DFT results

## barium carbide (C2/m, no. 12)
vdW-DF3-opt1 results
lowest zone-center optical phonon frequency (negative if imaginary): 39.91 1/cm

## Hf2Sn3S4Se6 (P3m1, no. 156)
HSE06+D3(BJ) results
calculated energy band gap: 1.01 eV

## SrZrAs2O8 (C2/m, no. 12), at 12 gigapascals
r²SCAN results
lowest zone-center optical phonon frequency (negative if imaginary): -70.34 1/cm
average ε∞: 3.440
long-wavelength refractive index n∞ averaged over polarisation directions: 1.855

## NaVNiAs2 (I-4m2, no. 119)
PBEsol results
remark: without LO-TO splitting
highest phonon wavenumber at q = 0 (without LO–TO splitting): 322 1/cm

## rubidium hexafluoroantimonate (Fm-3m, no. 225)
DD-PBE0 results
calculated energy band gap: 13.34 eV

## rhombohedral ZnIn2S4 (R3m), +1.5% biaxial strain in the (0001) plane, other dimensions held
r²SCAN+D3(BJ) results
calculated Eg^dir: 0.527 eV
experiment: unstrained ZnIn2S4 (R3m): band gap = 2.99 eV (single crystal, 91 K, optical absorption)

## Mg2ScAl (P4/mmm, no. 123)
r²SCAN results
lowest zone-center optical phonon frequency (negative if imaginary): 194.6 1/cm

## MgCd4Se5 (R3m, no. 160)
PBEsol results
C13: 35.97 GPa
C33: 79.84 GPa
C44: 13.25 GPa
Poisson's ratio (Voigt–Reuss–Hill average): 0.364
longitudinal wave speed cL in a polycrystal: 3.703 km s⁻¹
transverse sound velocity vt of the polycrystalline aggregate: 1.715 km s⁻¹